Within r²SCAN, La3CoGe3 (C2/m) is found to have a computed band gap of 0.00 eV.

Within r²SCAN, Ge2SbO6 (C2/c) is found to have a computed band gap of 0.00 eV.

Within HSE06, CsLiReBr6 (P-31c) is found to have a computed band gap of 2.87 eV.

GdCo3 (R-3m) was studied in HSE06, where its computed band gap equals 0.00 eV.

K2VI5 (C2) was studied in r2SCAN+U+rVV10, where its computed band gap equals 1.47 eV.

Au3GeP7 (P2_1/m) was studied in r²SCAN, where its computed band gap equals 0.00 eV.

Within HSE06, Sr2YNbO6 (strontium yttrium niobate) (C2/m) is found to have a computed band gap of 4.81 eV. In the lab, Sr2YNbO6 (P21/c) shows a band gap of 3.9 eV (powder, diffuse reflectance).

Li2Tl(CO3)(PO4) (P2_1/m) was studied in r²SCAN, where its computed band gap equals 2.14 eV.

Within HSE06, K3PuP2S8 (P21/c) is found to have a computed band gap of 2.79 eV.

Li4FeWTe2O12 (P1) was studied in r2SCAN+U, where its computed band gap equals 1.04 eV.

Within HSE06, LiNpICl4 (C2/m) is found to have a computed band gap of 2.35 eV.

CsCaIrCl6 (P312) was studied in HSE06, where its computed band gap equals 3.85 eV.

Within r²SCAN, BaMg12Au6 (R-3m) is found to have a computed band gap of 0.00 eV.

Within r²SCAN, YMg2Pt2 (I4/mmm) is found to have a computed band gap of 0.00 eV.

Within r2SCAN+rVV10, Pb2ScInBr8 (P2/m) is found to have a computed band gap of 1.58 eV.

C2H7Cl2MnNO2 (C2/c) was studied in r2SCAN+U+rVV10, where its computed band gap equals 4.25 eV.

Within HSE06, Na2PuCl5 (Cmcm) is found to have a computed band gap of 3.60 eV.

Within HSE06, Fr2TlYbF6 (Fm-3m) is found to have a computed band gap of 4.72 eV.

Within HSE06, CaIr2Ge2 (P4/nmm) is found to have a computed band gap of 0.00 eV.

TbTmS2Cl2 (Pmm2) was studied in HSE06 (remark: 4f levels left out), where its computed band gap equals 3.80 eV.

Within HSE06, Sr4CeTh3P8 (R-3m) is found to have a computed band gap of 0.95 eV.

MgInGaSe4 (I-4) was studied in GW (G0W0@r2SCAN), where its computed band gap equals 3.18 eV.

SrCuBi (P6_3/mmc) was studied in r2SCAN+rVV10, where its computed band gap equals 0.00 eV.

ordered Cs0.5K0.5AlCl4 (R-3) was studied in HSE06, where its computed band gap equals 7.01 eV.

Ra2AcNbO6 (C2/m) was studied in r²SCAN, where its computed band gap equals 3.51 eV.

Within HSE06, SrAu2SnS4 (I222) is found to have a computed band gap of 1.55 eV.

RbNp2Cl7 (Cmmm) was studied in r2SCAN+rVV10, where its computed band gap equals 1.67 eV.

Ba2YSb2 (Ibam) was studied in HSE06, where its computed band gap equals 0.00 eV.

PbInAlCl6 (P312) was studied in HSE06, where its computed band gap equals 3.98 eV.

Within HSE06, Cs2Rb2KCuSb2 (R-3m) is found to have a computed band gap of 1.54 eV.

Within HSE06, TiBr2 (P-3m1) is found to have a computed band gap of 2.60 eV.

FrPbI2Br (P4/mmm) was studied in r2SCAN+rVV10, where its computed band gap equals 1.62 eV.